DFT results

1. AgAl₂S₃I in Cm: PBEsol enthalpy of formation -0.83 eV atom⁻¹
2. Na₂UF₈ in I4/mmm: HSE06 enthalpy of formation -3.26 eV atom⁻¹
3. Mo₄CrW₅Co₂ in C2/m: PBEsol enthalpy of formation 0.28 eV atom⁻¹
4. VCrPt₆ in P4/mmm: BEEF-vdW V/N 15.3 Å³ per atom
5. TiNbGe₂Si₂ in F222: r2SCAN V/N 15.1 Å³ per atom
6. Sc2SiSe in R-3m, -1.5% uniaxial strain along [11-20]: SevenNet-0 (machine-learned potential) V/N 20.7 Å³ per atom
7. RuPt in P4/mmm, +1.12% shear deformation between [001] and [100]: vdW-DF-C09 (remark: without LO-TO splitting) highest optical phonon frequency at Γ 212 1/cm
8. Cu₂SnSeS₂ in Cc: r2SCAN enthalpy of formation -0.40 eV atom⁻¹
9. Rb₂KIn₃Sb₂ in R-3m: r2SCAN enthalpy of formation -0.24 eV atom⁻¹
10. C₇H₇ClN₂S in P-1, pressure: 2 GPa: SCAN+rVV10 (remark: doubtful) electron effective mass 3.71 m₀
11. Ag₂O₃ in Fdd2, biaxially strained by +2% in the (100) plane: r2SCAN strain energy per atom 4.805 meV per atom, mean in-plane normal stress in the tension-positive convention 3.292 GPa
12. Ni₂HgGa in P4₂/mmc: PBEsol V/N 13.5 Å³ per atom
13. Sr2ZrTiO6 in C2/m: r2SCAN Debye characteristic temperature from elastic data 508.4 K
14. ordered Mg₀.₂Hg₀.₂Zn₀.₆Se in Imm2: TASK mh* (harmonic average over directions) 0.450 m₀
15. ScSeCl in Pmmn: MS1 calculated smallest direct gap 1.968 eV
16. Ag₆SbNbS₈ in P-4m2: LDA (remark: doubtful: it includes the strain energy of another functional's geometry) enthalpy of formation -0.16 eV atom⁻¹
17. Ca₂AlNbO₆ in Fm-3m: LDA Hill-averaged shear modulus GH 115.1 GPa, modulus of elasticity (Hill average) 289.9 GPa, c11 371.9 GPa, c12 115.0 GPa, c44 107.0 GPa
18. MnCrF6 in R-3: r2SCAN (remark: doubtful) length of lattice vector a 4.968 Å
19. C₁₃H₁₀N₄S₅ in C2: r2SCAN+D3(BJ) length of lattice vector b 5.634 Å, cell length c 6.629 Å, density ρ 1.625 g/cm³, mean nearest-neighbour distance 1.234 Å, angle β between the conventional lattice vectors a and c 99.60 °, min. N–1NN distance 1.018 Å
20. Bi₃S₃Te₂ in I4/mmm: HSE06+D3(BJ) calculated E_gap 0.00 eV
21. EuCa₆ in R-3: HSE06 calculated E_gap 0.00 eV
22. ZrTaNb in P3m1, biaxially strained by -3.6% in the (0001) plane: PBEsol V/N 18.3 Å³ per atom
23. Nb₂VPt in P4₂/mmc, FM state: optB86b-vdW (remark: doubtful: it includes the strain energy of another functional's geometry) enthalpy of formation -0.33 eV atom⁻¹
24. PdCdIn₄ in P4/mmm: HSE06 (remark: doubtful: it includes the strain energy of another functional's geometry) enthalpy of formation -0.24 eV atom⁻¹
25. β-PbO in Pbcm: HSE06 calculated E_gap 2.95 eV [expt.: band gap = 2.7 eV (at an unstated temperature)]
26. Fe₂RuNi₂Cu in C2, parallel spins: r2SCAN net spin moment 1.12 μB/atom
27. CoGaO3 in P63/mmc: PBEsol V/N 9.6 Å³ per atom
28. Ti₂MnFeNi₂Al₂ in P-4m2: PBEsol V/N 12.2 Å³ per atom
29. ordered Hf₀.₅Ti₀.₅ZrNiSi₃ in Cm: PBEsol enthalpy of formation -0.53 eV atom⁻¹
30. C₈H₆Se₂ in P2₁/c, pressure: 3 GPa: rVV10 V/N 10.5 Å³ per atom
31. ordered YTa₀.₅Nb₀.₅Sn in P-4m2, +3% shear deformation between [110] and [001]: HSE06 calculated E_gap 0.00 eV
32. RhNiP in P4/nmm: PBEsol+DMFT long-time d-shell moment in the paramagnet (maximum over sites) 0.018 μB, largest instantaneous d-electron local moment 1.186 μB, m*/m_band 1.143